[MACE-MPA-0+D3(BJ) (machine-learned potential)] Al₂MgS₂Se₂ in R-3m, #166: minimum optical phonon frequency ω_min at the Γ point (imaginary modes negative) = 45.04 cm-1
[LDA] zinc-blende SiC, under biaxial strain of +1% in the (111) plane: volume = 10.3 A^3/atom [measured: unstrained SiC (F-43m): volume 10.35 Å³/atom (diffraction)]
[HSE06] α-PbO2-type SnO₂: calculated minimum direct energy gap = 3.020 eV [measured: SnO2 (Pbcn): band gap 3.74 eV (film, optical transmission)]
[PBEsol] RuZrBa₂O₆ in Fm-3m, #225, pressurized to 1.5 GPa (remark: doubtful: the average over energy may be far from the value at the Fermi level itself, and can even change the other way): spin polarization near EF = -86.71 %
[PBEsol] InGaAl4N6 in Cm, -2.25% uniaxial strain along [100], other dimensions held: mean nearest-neighbor separation = 1.897 angstrom, d_min(Al–first shell) = 1.845 angstrom, largest Al–ligand distance in the first coordination shell = 1.945 angstrom
[PBE0@PBE] Ga₃TeSeS, sheet, in-plane strain: +0.75%, biaxial: E_vac − E_CBM = 3.36 eV
[PET-OMat-S (machine-learned potential)] FeSi-type RuSi in P2₁3, #198, pressurized to 4.5 GPa: minimum optical phonon frequency ω_min at the Γ point (imaginary modes negative) = 129.6 cm-1
[PBEsol] AlTi₃Ni₄ in Im-3m, #229: a-axis lattice constant = 5.899 angstrom, density ρ = 6.558 g/cm³, mean nearest-neighbor separation = 2.554 angstrom
[PBE] WO2, sheet: E_vac − E_CBM = 5.02 eV
[PBE] InBP₂ in P-4m2, #115, +3% biaxial (001) strain at constant perpendicular cell length: mean nearest-neighbor separation = 2.235 angstrom, d_min(In–first shell) = 2.534 angstrom, largest In–ligand distance in the first coordination shell = 2.534 angstrom
[PBEsol] LiAuCl2 in P4/mmm: minimum optical phonon frequency ω_min at the Γ point (imaginary modes negative) = -131.5 cm-1
[HSE06@PBE] Cd3ZnSe4 in P3m1: calculated energy band gap = 1.50 eV
[LDA] PbMgO₂ in P4mm, #99: hole effective mass (harmonic mean over directions) = 1.463 m0
[HSE06@PBE] K4ZnP2 in C2221, +4.5% biaxial strain in the (001) plane, other dimensions held: calculated energy band gap = 1.52 eV
[PBEsol] Al2PSb in P-4m2: density ρ = 3.511 g/cm³, mean nearest-neighbor separation = 2.470 angstrom, a-axis lattice constant = 4.103 angstrom, lattice constant c = 5.808 angstrom, average distance from the Al site to its 4 nearest neighbors = 2.517 angstrom
[MEAM (force field)] CoFeMn₂ in Pmm2, #25: bulk modulus B0 = 169 GPa
[PBEsol] Cu2In2SSe3 in C2, +3% biaxial strain in the (100) plane: calculated energy band gap = 0.00 eV [measured: CuInS0.5Se1.5 (alloy, I-42d): band gap 1.0 eV (film, spray pyrolysis)]
[r²SCAN+D3(BJ)] beta-BiI in C2/m: average electron effective mass = 0.20 m0 [measured: electron mass 0.15 m_e (2.6e+18 carriers per cm³, in the basal plane, Shubnikov-de Haas cyclotron mass)]
[LDA] ZrSe2 in Fm-3m (remark: doubtful): near-Fermi-level density of states (DOS, window half-width ≈ 0.2 eV) = 0.548 states/eV per atom
[r2SCAN] zinc-blende FeN: near-Fermi-level density of states (DOS, window half-width ≈ 0.2 eV) = 0.548 states/eV per atom, avg. Fermi velocity vF = 4.081 10⁵ m/s
[MACE-MPA-0 (machine-learned potential)] MnCoPd2 in Pmmm, -0.5% uniaxial strain along [001]: volume = 14.2 A^3/atom
[SevenNet-l3i5 (machine-learned potential)] La2CuSnO6 in R-3: volume = 13.3 A^3/atom
[GFN1-xTB (tight binding)] AlInAs2 in P-3m1, at 3 GPa: volume = 20.4 A^3/atom
[PBEsol] SnGe₃O₈ in P2, #3, +2% uniaxial deformation along [001]: strain energy = 3.501 meV/atom, σ_uniaxial (tensile > 0) = 5.875 GPa